Computed values

We ran DFT (r2SCAN) on Na3YHg4 (space group #229) and found that its volume is 24.8 Å³/atom. We ran DFT (r2SCAN) on B1 AgCl and found that its density-of-states mass of the electrons is 0.29 mₑ, its electron mass in the lightest direction is 0.29 mₑ, its electron mass in the heaviest direction is 0.29 mₑ, its electrons' distance to the next band at their edge is 5.00 eV, its density-of-states mass of the holes is 6.26 mₑ and its hole mass in the lightest direction is 0.81 mₑ. In the lab, it shows an electron mass of 0.431 m_e (polaron mass, cyclotron resonance). We ran r2SCAN+rVV10 on TlPSe2S (space group #71) and found that its lowest optical vibration is 22 cm⁻¹, its highest vibration at Γ, with the longitudinal shift is 519 cm⁻¹ and its frequency of Tl in step with its own copies is 35 cm⁻¹. We ran DFT (PBEsol) on Ti2TcB2 (space group #127) and found that its phonon-limited resistivity at 300 K is 9.7 μΩ cm. When Ti3Mo2Ga3H (space group #12) is calculated with DFT (r2SCAN), the volume is 13.9 Å³/atom. When rocksalt TiN (space group #225) is calculated with linear response in PBEsol, the electron-phonon coupling λ is 0.66. We ran DFT (r2SCAN) on HfTa15O35 (space group #6) and found that its width of the hyperbolic range of photon energy is 0.27 eV, its chroma C* is 2, its lightness L* is 47, its redness a* is -1, its yellowness b* is 0.00 and its least plasma energy over polarisations is 0.00 eV. We ran DFT (r2SCAN) on Th4SbTe3 (space group #221) and found that its density is 9.36 g/cm³, its energy above competing phases is 54 meV/atom, its cohesive energy is 5.29 eV/atom and its states at Fermi level is 0.83 per eV per atom. We ran DFT (r2SCAN) on millerite (NiS) (space group R3m) and found that its theoretical band gap is 0.00 eV. In the lab, NiS (hexagonal NiAs-type, low-temperature phase, P63/mmc) shows a band gap of 0.15 eV (single crystal, optical reflectivity). When Ni3Pb2S2 (space group R-3m) is calculated with DFT (PBEsol), the resistivity at 300 K of a square wire 8 nm wide is 145.7 μΩ cm. We ran DFT (r2SCAN) on Sc3Mg (space group #194) and found that its density is 2.72 g/cm³, its cohesive energy is 3.44 eV/atom and its states at Fermi level is 1.212 per eV per atom. When Ni4Ge3P9 (space group R3) is calculated with DFT (r2SCAN), the volume is 15.4 Å³/atom.